First-principles data

formula; symmetry; system; theory; result; experimental value
rutile SnO2; P42/mnm; -3% biaxial strain in the (100) plane; DFT (PBEsol); effective mass of electrons 0.22 mₑ; unstrained SnO2 (P42/mnm): electron mass = 0.3 m_e (density-of-states)
ZnSrO₂; R3̄m, rhombohedral; ε_biax = +2% in the (101̄0) plane, all other strains zero; vdW-DF2; "orientationally averaged effective hole mass (harmonic average) 1.504 mₑ; energy relative to the unstrained structure 8.310 meV/atom; average in-plane stress (tensile positive) 3.173 GPa"; -
TaLiO₃; R3̄c, rhombohedral; -; mBEEF; calculated minimum direct band gap 3.690 eV; TaLiO3 (R3c): smallest direct gap = 4.9 eV (298 K)
TiZr₂Ge; Cmcm, orthorhombic; -; DFT (PBEsol); density of states N(E) averaged over approximately E_F ± 0.2 eV 0.842 states/eV per atom; -
Pd₅Co₃; P4/mmm, tetragonal; (001) biaxial strain, ε = -3%; r2SCAN meta-GGA; atomic volume 13.2 Å^3/atom; -
Ga₃Sc₅; P6₃/mcm, hexagonal; -; DFT (PBEsol); formation enthalpy -0.54 eV/atom; formation enthalpy = -475 kJ/mol, or -0.616 eV per atom (give or take 0.021, by high-temperature direct synthesis calorimetry)
MoFeSr₂O₆; P4/mmm, tetragonal; -; TASK; magnetization M 0.53 Bohr magnetons per atom; MoFeSr2O6 (I4/m): saturation moment per atom = 0.36 μB (low temperature)
Pb5Se4Te; I4/m; -; DFT (PBEsol); B_0 51 GPa; -
C₃Cl₃N₃; C2/c, monoclinic; -; r²SCAN+D4; orientationally averaged effective hole mass (harmonic average) 1.783 mₑ; -
Fe₃Ge; Pm3̄m, cubic; (001) biaxial strain, ε = +2%; DFT-LDA; magnetization M 1.56 Bohr magnetons per atom; unstrained Fe3Ge (Pm-3m): net moment = 1.65 μB/atom (by magnetisation measurements)
HgF; P6₃mc, hexagonal; -; HSE06+D3(BJ); calculated bandgap energy 0.00 eV; -
C₄HN₅; P2₁/c, monoclinic; (010) biaxial strain, ε = +0.8%; r²SCAN+D3(BJ); "unit-cell edge length a 6.029 Å; unit-cell parameter b 10.82 Å; unit-cell parameter c 7.574 Å; theoretical density 1.605 g/cm^3; mean NN distance 1.196 Å; minimum first-shell coordination distance d_min of N 1.022 Å"; C4HN5 (P21/c): a = 6.016, b = 11.217, c = 7.562 Å (single crystal, 200 K, single-crystal X-ray diffraction, on the paper's own axes)
GaIn₃PAs₃; Cm, monoclinic; -; HSEsol; calculated minimum direct band gap 0.539 eV; -
Ni₂ScSi₃; I4/mmm, tetragonal; -; N12; atomic volume 13.6 Å^3/atom; -
ordered Ga₀.₅In₀.₅P; P3m1, trigonal; -; GW (G₀W₀@PBEsol); calculated bandgap energy 1.42 eV; Ga0.5In0.5P (alloy, F-43m): band gap = 1.9 eV (298 K, direct, random alloy (disordered Ga/In))
TaZrSe₄; C2/m, monoclinic; -; DFT-LDA; density of states N(E) averaged over approximately E_F ± 0.2 eV 0.387 states/eV per atom; -